## monoclinic In2Cu3ScO6 (C2/m), -2.25% [100] uniaxial strain
MACE-MPA-0 (machine-learned potential) results
energy relative to the unstrained structure: 3.648 meV/atom
uniaxial stress (tension positive): -3.582 GPa

## orthorhombic Sn2SrNaO6 (Cmmm), lattice fixed to that of NaSrNb2O6
r²SCAN results
mean distance to the closest neighbouring atom: 2.123 Å
average nearest-neighbor distance at the 6-coordinate Sn site: 2.020 Å

## AuCu2AsS4 (P-42m)
TPSS results
remark: doubtful: it includes the strain energy of another functional's geometry
heat of formation: 0.03 eV/atom

## rhombohedral Si7C4Ge3 (R3m), -2.25% (0001) biaxial strain, out-of-plane dimension fixed
GFN1-xTB (tight binding) results
density of states within about 0.4 eV of the Fermi energy: 0.223 states/eV per atom

## hexagonal CoPdSi (P-62m)
GGA-PBEsol results
total magnetic moment per atom: 0.15 μB/atom

## hexagonal WMnP2 (P-6m2), at 3 gigapascals
GGA-PBEsol results
density of states within about 0.4 eV of the Fermi energy: 0.497 states/eV per atom
maximum site-projected spin moment: 1.444 μ_B

## B2 TaRu
PET-MAD-S 1.6 (machine-learned potential) results
mean atomic volume: 15.7 A^3/atom
experiment: volume = 16.19 Å³/atom (diffraction)

## Hf2S2SeTe, sheet, +2.4% biaxial strain in its plane
r²SCAN results
theoretical smallest valence-to-conduction band gap at the same k-point: 0.575 eV

## YScN2 (P3m1)
PET-MAD-S 1.6 (machine-learned potential) results
mean atomic volume: 13.0 A^3/atom

## Li2TaNbO6 (R3), +3% biaxial strain in the (0001) plane, other dimensions held
CHGNet 0.3.0 (machine-learned potential) results
energy relative to the unstrained structure: 11.65 meV/atom
direction-averaged in-plane stress σ_ip (positive for tension): 4.827 GPa

## CoNi2Al3 (P2/m)
EAM (force field) results
mean atomic volume: 11.5 A^3/atom

## rhombohedral FeF3 (R-3c)
GGA-PBE results
remark: not the ground state; doubtful
mean atomic volume: 13.6 A^3/atom
experiment: volume = 12.98 Å³/atom (diffraction)

## trigonal Al3Cu2 (P-3m1)
GGA-PBEsol results
density of states within about 0.2 eV of the Fermi energy: 0.255 states/eV per atom

## TlBr, ultrathin sheet, +1.6% in-plane biaxial strain
LDA results
electron affinity: 2.73 eV

## tetragonal AlIn2PSb2 (I-4m2), lattice fixed to that of In2AlAsSb2
GGA-PBEsol results
bulk modulus B: 44 GPa

## rock-salt SnTe (Fm-3m), +2.4% [110] uniaxial strain
PET-MAD-S 1.6 (machine-learned potential) results
mean atomic volume: 32.8 A^3/atom
experiment: unstrained SnTe (Fm-3m): volume = 31.55 Å³/atom (diffraction)

## orthorhombic Ti3SrBa2O9 (Cmmm)
SevenNet-l3i5 (machine-learned potential) results
lowest optical phonon frequency at Γ (imaginary shown as negative): -204.2 cm-1

## Ti4NbN5 (R-3m), -1.6% uniaxial strain along [0001]
GFN1-xTB (tight binding) results
mean atomic volume: 8.5 A^3/atom

## tetragonal AlSi2NbO8 (I-4m2)
r²SCAN results
electron band mass: 1.62 m_e

## monoclinic TiSe2O6 (P2_1/c)
SevenNet-0 (machine-learned potential) results
mean atomic volume: 15.2 A^3/atom
experiment: volume = 13.75 Å³/atom (diffraction)

## tetragonal Al2BiLaO6 (P4_2/mcm), at 16 gigapascals
PET-OMAD-S (machine-learned potential) results
mean atomic volume: 10.0 A^3/atom

## TaSi2CGe2 (P3m1)
PET-OMAD-S (machine-learned potential) results
mean atomic volume: 15.3 A^3/atom

## V4C2AsCl (P-6m2)
GGA-PBEsol results
mean atomic volume: 11.7 A^3/atom

## trigonal NiFeMn (P3m1)
r²SCAN results
remark: doubtful: it includes the strain energy of another functional's geometry
heat of formation: 0.45 eV/atom

## hexagonal FeMoB (P-62m)
GGA-PBEsol results
total magnetic moment per atom: 0.41 μB/atom

## orthorhombic PbSnGeSi (Pmm2)
SCAN results
density of states within about 0.4 eV of the Fermi energy: 0.080 states/eV per atom

## SnGeSe4 (I-4), +1.5% biaxial strain in the (001) plane, other dimensions held
GGA-PBE results
mean distance to the closest neighbouring atom: 2.430 Å
minimum first-shell coordination distance d_min of Sn: 2.591 Å
first-shell Sn bond distance (max.): 2.591 Å

## cubic Ir4GaLiO8 (F-43m)
MACE-MPA-0 (machine-learned potential) results
lowest optical phonon frequency at Γ (imaginary shown as negative): 83.99 cm-1

## rhombohedral CoIr (R-3m), biaxial ε_∥ = -0.8%, (0001) plane
GGA-PBEsol results
strain perpendicular to the (0001) plane: 0.393 %

## InAl2N2As (I-4m2)
PET-OMAD-S (machine-learned potential) results
remark: without LO-TO splitting
highest optical phonon frequency at Γ: 537 cm-1

## InGaSSe (P-6m2), -2% uniaxial strain along [0001]
SevenNet-0+D3(BJ) (machine-learned potential) results
energy relative to the unstrained structure: 1.089 meV/atom
uniaxial stress (tension positive): -0.714 GPa

## tetragonal Zr3Pb2CaO9 (P4mm), biaxial ε_∥ = -0.5%, (001) plane
revTPSS results
theoretical energy gap: 2.58 eV